DFT results

[HISS] Sc2V2O7 [C2/m]: largest local magnetic moment (spin contribution) = 0.908 μB
[r2SCAN meta-GGA] zinc-blende aluminium phosphide, ε_biax = -3% in the (111) plane: energy relative to the unstrained structure = 24.45 meV per atom, mean in-plane normal stress in the tension-positive convention = -6.588 GPa
[DFT (PBEsol)] GeTiO3 [R-3]: volume = 14.1 Å³/atom
[DFT (PBEsol)] CaAsPN4 [Cc]: volume = 12.6 Å³/atom
[r2SCAN meta-GGA] Bi6S2Se2Te5 [C2/m]: orientationally averaged effective hole mass (harmonic average) = 0.242 m₀
[HSE06+D3(BJ)] TeCl [C2/m]: theoretical E_gap = 1.57 eV
[r²SCAN+D3(BJ)-ATM] calcium magnesium oxide [Pmmn], ε_biax = +0.8% in the (001) plane: lowest Γ-point phonon frequency excluding acoustic modes (imaginary reported as negative) = 77.59 cm-1, orientationally averaged electronic relative permittivity ε_r,∞ = 3.372, polarization-averaged long-wavelength refractive index = 1.836
[vdW-DF2] Mg2Zn3S4Se [I-4m2]: electron effective mass m* = 0.18 m₀
[HSE06 hybrid DFT] strontium silver platinum silicide (SrAgPtSi2) [I-4m2]: elastic tensor component C33 = 169.9 GPa, elastic tensor component C44 = 59.01 GPa, Voigt-Reuss-Hill Poisson ratio ν_VRH = 0.292, longitudinal sound speed in the polycrystalline material = 4.628 km/s, polycrystalline transverse sound velocity = 2.506 km/s, Debye temperature Θ_D from the average sound velocity = 311.7 K
[DFT (PBEsol)] dichromium triselenide [R-3c]: net spin moment = 1.20 μ_B/atom
[r2SCAN meta-GGA] La2GaAl2Ge [P-6m2], -0.5% biaxial strain in the (0001) plane: lowest Γ-point phonon frequency excluding acoustic modes (imaginary reported as negative) = 29.25 cm-1
[r2SCAN meta-GGA] CdSnZn2Te4 [I-4]: volume = 34.1 Å³/atom
[HSE06 hybrid DFT] MgGa2Se3Te [P1]: theoretical minimum direct energy gap = 2.571 eV
[r²SCAN+rVV10] WPtS3Se [P3m1]: lowest Γ-point phonon frequency excluding acoustic modes (imaginary reported as negative) = 27.30 cm-1
[LAK] Y2ScAl6 intermetallic [P6/mmm]: mean density of states in a window of roughly ±0.2 eV centred on E_F = 0.348 states/eV per atom
[HSE06 hybrid DFT] TaSi2C3 [P3m1]: mean density of states in a window of roughly ±0.2 eV centred on E_F = 0.267 states/eV per atom
[TASK] Ba2CdCu [R3m]: theoretical E_gap = 0.00 eV
[SevenNet-l3i5 (machine-learned potential)] TiCu2 intermetallic [Fd-3m] (remark: without LO-TO splitting): highest-frequency Γ mode without LO–TO splitting = 375 cm-1
[WC] Fe2Si [P-3m1]: net spin moment = 0.67 μ_B/atom
[rVV10] rhombohedral Bi2Se3 [R-3m], +1.2% uniaxial strain along [11-20] (remark: without LO-TO splitting): highest-frequency Γ mode without LO–TO splitting = 168 cm-1 [measured: unstrained Bi2Se3 (R-3m): highest zone-centre phonon 173 cm⁻¹ (Raman)]
[TPSS] TiNbV2N4 [P3m1]: mean density of states in a window of roughly ±0.2 eV centred on E_F = 0.482 states/eV per atom
[PBEsol+U+SOC] nickel zirconium fluoride (NiZrF6) [R-3]: largest local magnetic moment (spin contribution) = 1.890 μB, max. abs. orbital moment on a single atom = 0.208 μB
[GFN1-xTB (tight binding)] tin silicide (SnSi3) [R3m], ε_biax = -0.8% in the (0001) plane: energy relative to the unstrained structure = 1.366 meV per atom, mean in-plane normal stress in the tension-positive convention = -1.152 GPa
[DFT (PBEsol)] beryllium mercury cadmium sulfide (BeHg2Cd2S5) [Imm2] (remark: without LO-TO splitting): highest-frequency Γ mode without LO–TO splitting = 493 cm-1